{"formula": "MgZnO2", "sg": "P3m1", "case": "neutral Mg vacancy, 36-atom cell", "xc": "PBEsol", "average outward breathing displacement of the defect's nearest neighbours [angstrom]": 0.225, "maximum change in position of a host atom [angstrom]": 0.331}
{"formula": "LiCu3", "sg": "I4/mmm", "case": "(100) slab, 9.1 Å film", "xc": "PET-MAD-S 1.6 (machine-learned potential)", "surface energy [J m⁻²]": 1.35}
{"formula": "TlI", "case": "(110) film, about 15 Å thick", "xc": "HSE06@PBE", "calculated band-gap energy [eV]": 2.03}
{"formula": "Sr3Ir2O7", "sg": "Ccce", "case": "neutral interstitial hydrogen, 48-atom cell, from the pure elements", "xc": "r²SCAN+rVV10", "remark": "doubtful: it includes the strain energy of another functional's geometry", "formation energy [eV]": 0.14}
{"formula": "ZnAl2P2I2", "sg": "Fmm2", "xc": "HSE06", "calculated minimum direct band gap [eV]": 2.082}
{"formula": "L12-ordered Au3Cu", "case": "nickel atom occupying a copper lattice site, 1 in 8", "xc": "PBEsol", "electronic DOS in a window of about ±0.4 eV centered on the Fermi energy [states/eV per atom]": 0.369}
{"formula": "orthorhombic tridymite (SiO2)", "sg": "C2221", "xc": "MACE-MPA-0 (machine-learned potential)", "volume per atom [Å³ per atom]": 15.8, "expt.": "volume = 15.08 Å³/atom (diffraction)"}
{"formula": "Mg2ZnO3", "sg": "P2/m", "case": "Li substituting for Zn, 1 in 8", "xc": "AM05", "remark": "doubtful: it includes the strain energy of another functional's geometry", "substitution energy E_sub [eV]": 0.34}
{"formula": "Ge7Si5", "sg": "Cm", "case": "neutral silicon vacancy (site 1 of 5), 36-atom cell", "xc": "PBEsol", "average outward breathing displacement of the defect's nearest neighbours [angstrom]": -0.307, "maximum change in position of a host atom [angstrom]": 0.478}
{"formula": "CsGeBrCl2", "sg": "Cm", "xc": "PBE", "ΔH_f [eV per atom]": -1.35}
{"formula": "Sr2PbMgNb2O9", "sg": "P-3m1", "xc": "r²SCAN+rVV10", "ΔH_f [eV per atom]": -2.96}
{"formula": "TiVO4", "sg": "P-421m", "case": "(100) slab, 9.1 Å film", "xc": "r2SCAN", "largest local magnetic moment (spin contribution) [Bohr magnetons]": 1.465}